Q: What does PBE give for PtPd2NiGe4 (Pm) (-4.5% biaxial strain in the (001) plane)?
A: The longest distance from Pd to its first shell of neighbours is 3.080 Å and the strain normal to the (001) plane is 5.876 %.

Task: estimate the B3LYP result for spinel magnesium gallate (Fd3̄m, No. 227).
Answer: calculated smallest direct gap 5.429 eV

Task: estimate the revPBE result for willemite-II Si3N4 (I-43d).
Answer: energy of formation -0.92 eV per atom
Experiment gives Si3N4 (P63) a formation enthalpy of -828 kJ/mol (powder, 298.15 K, fluorine combustion calorimetry).

Task: estimate the r2SCAN+D3(BJ) result for TaPtTe4 (P2/m).
Answer: density of states within about 0.2 eV of the Fermi level 0.561 states/eV per atom

Task: estimate the HSEsol result for SnGeSe₂ (R3̄m, No. 166) (+0.5% biaxial strain in the (0001) plane) (remark: doubtful: the step to a band edge, which was taken from another method's bands, may not hold here).
Answer: calculated band gap 0.00 eV

Task: estimate the PET-OMat-S (machine-learned potential) result for lithium iron arsenide (LiFeAs) (P4/nmm, No. 129) (+0.5% uniaxial strain along [001]).
Answer: volume 14.5 Å³ per atom
Experimentally, unstrained LiFeAs (P4/nmm) has a volume of 14.94 Å³/atom (100 K, diffraction).

Task: estimate the PBE result for the zirconium manganese aluminum arsenide ZrMn₆Al₃As₃ (P6̄m2, No. 187) (+4.5% biaxial strain in the (0001) plane, other dimensions held).
Answer: net moment 0.98 μB per atom

Q: What does GFN1-xTB (tight binding) give for TiSi₃Ge₄ (P4̄3m, No. 215) (remark: doubtful: the gap is so narrow that the bands may be inverted)?
A: The hole mass (harmonic mean over directions) is 2.012 m_e.

Task: estimate the PBEsol result for the nickel zinc silicide Ni₁₀Zn₃Si₃ (Amm2, No. 38) (-0.75% biaxial strain in the (010) plane).
Answer: longest distance from Ni to its first shell of neighbours 2.780 Å and strain normal to the (010) plane 1.138 %

Task: estimate the r²SCAN result for the tin silicide SnSi₅ (P3m1, No. 156).
Answer: density 3.214 g/cm³, mean distance to the nearest neighbour 2.386 Å, lattice constant a 3.975 Å, lattice constant c 9.784 Å and mean distance from the Sn site to its 4 nearest neighbours 2.530 Å

Task: estimate the vdW-DF-cx result for wurtzite-derived zinc silicon nitride.
Answer: calculated band gap 3.34 eV

Q: What does r2SCAN+D3(BJ) give for wurtzite aluminum antimonide (P6₃mc, No. 186)?
A: The volume is 28.9 Å³ per atom.
When AlSb (F-43m) is measured, the volume is 28.86 Å³/atom (diffraction).

Task: estimate the SevenNet-0+D3(BJ) (machine-learned potential) result for the lithium silver gold iodide LiAgAu₂I₈ (P1̄, No. 2).
Answer: energy of formation -0.58 eV per atom

Q: What does PBE give for the lithium tantalum niobium oxide Li₂TaNbO₆ (R3, No. 146) (+2.4% biaxial strain in the (0001) plane, other dimensions held)?
A: The energy relative to the unstrained cell is 8.941 meV/atom and the mean in-plane stress, positive in tension is 5.237 GPa.

Task: estimate the MACE-MPA-0 (machine-learned potential) result for the gallium aluminum arsenide Ga₂AlAs₃ (Cm, No. 8) (-1% uniaxial strain along [100]).
Answer: volume 23.5 Å³ per atom

Q: What does PBEsol give for ZrTiN₂O (Cm, No. 8) (-1.6% uniaxial strain along [100])?
A: The calculated smallest direct gap is 1.445 eV.